Computed values

crystal; space group; method; volume [Å³/atom]; measured
As2Se3; C2/m; r2SCAN+D4; 24.8; As2Se3 (P21/c): volume = 25.93 Å³/atom (diffraction)
MgMoO; Cm; DFT (r2SCAN); 11.5; -
InGd2Ge2; P4/mbm; DFT (r2SCAN); 23.3; volume = 22.78 Å³/atom (120 K, diffraction)
YC3N5; P1; r2SCAN+rVV10; 14.2; -
FeCu2S3; Imm2; DFT (r2SCAN); 17.8; -
HgCaTe2; P-421m; r2SCAN+rVV10; 31.2; -
ZrInN; P4/nmm; DFT (r2SCAN); 17.5; -
MoIn2O5; C2/c; r2SCAN+U; 12.1; -
Sc4Se5; C2/m; r2SCAN+rVV10; 22.4; -
SnMgSb2; P-4m2; r2SCAN+rVV10; 34.2; -
LaScHfO5; Pna21; DFT (r2SCAN); 12.3; -
B1 SrO; -; DFT (r2SCAN); 17.2; volume = 17.19 Å³/atom (298 K, diffraction)
ZrCaAs; P4/nmm; DFT (r2SCAN); 23.4; -
ZnCuTmAs2; P3m1; DFT (r2SCAN); 19.0; -
InC; P-3; r2SCAN+rVV10; 17.6; -
WRuO5; Cc; r2SCAN+rVV10; 11.3; -
W6Fe3Mn12NiNaO36; P1; r2SCAN+U; 11.4; -
MoCaSrTe4; Pnma; DFT (r2SCAN); 39.1; -
PbF2; I4/mmm; DFT (r2SCAN); 14.6; PbF2 (Fm-3m): volume = 17.38 Å³/atom (diffraction)
CuNa2P; Cmcm; r2SCAN+rVV10; 19.1; volume = 20.05 Å³/atom (diffraction)
TiCrF8; P-1; r2SCAN+U+rVV10; 12.8; -
Bi2FeMoO7; P41; r2SCAN+rVV10; 13.1; -
NbPO5; Ima2; DFT (r2SCAN); 11.1; NbPO5 (P4/n): volume = 11.97 Å³/atom (298 K, diffraction)
Zn3O5C; Pmn21; r2SCAN+rVV10; 11.7; -
SnZnCu; F-43m; DFT (r2SCAN); 18.0; -
Mg3Mo2O6; C2/m; r2SCAN+U; 10.7; -
Al4As2Se3; Fdd2; r2SCAN+rVV10; 23.9; -
Ba3YInSb4; Pnma; DFT (r2SCAN); 38.0; -
Ag3LaSb2; Pmma; r2SCAN+rVV10; 23.3; -
MoTa2O7; P1; r2SCAN+U+rVV10; 11.8; -
IrHfBa2O6; Fm-3m; DFT (r2SCAN); 13.7; -
NbMoN2; P-6m2; DFT (r2SCAN); 10.5; -